Simulation summary

- InRbO2 (R-3m): Hartree-Fock theoretical minimum direct band gap 11.96 eV
- Zn4MgO5 (I-4): HSE06 theoretical minimum direct band gap 2.926 eV; vs measured: Zn0.8Mg0.2O (alloy, Fm-3m): smallest direct gap = 4.73 eV (film, abstract says band gap)
- Ca2Cu2AsSb (P-6m2): HSE06 (remark: doubtful) theoretical minimum direct band gap 0.571 eV
- KRbAl2S4 (Pm): HSE06 theoretical minimum direct band gap 4.427 eV
- In2AlGaTe4 (I-42m): GW (G0W0@HSE06) theoretical minimum direct band gap 0.568 eV
- niobium iron antimonide half-Heusler, (001) biaxial strain, ε = -2%: PBEsol+SOC theoretical minimum direct band gap 1.159 eV
- antiperovskite Sr3NSb, (001) biaxial strain, ε = -3%: HSE06 theoretical minimum direct band gap 0.714 eV; vs measured: unstrained Sr3NSb (Pm-3m): band gap = 1.15 eV (powder, diffuse reflectance)
- SnCaKRbO4 (P2/m), (001) biaxial strain, ε = -3%: HSE06 theoretical minimum direct band gap 4.033 eV
- chalcopyrite lithium aluminum telluride: MS2 theoretical minimum direct band gap 2.737 eV
- SnCd3Se4 (I-42m), uniaxially strained by +2% along [100]: r2SCAN+D3(BJ) theoretical minimum direct band gap 1.786 eV
- K2S2O5 (P2_1/m), (001) biaxial strain, ε = -0.75%: HSE06 theoretical minimum direct band gap 4.948 eV, total energy per atom referenced to zero strain 0.300 meV per atom, mean in-plane normal stress in the tension-positive convention -0.352 GPa
- Ca2CdRbCsO4 (Cm): HSE06 theoretical minimum direct band gap 2.915 eV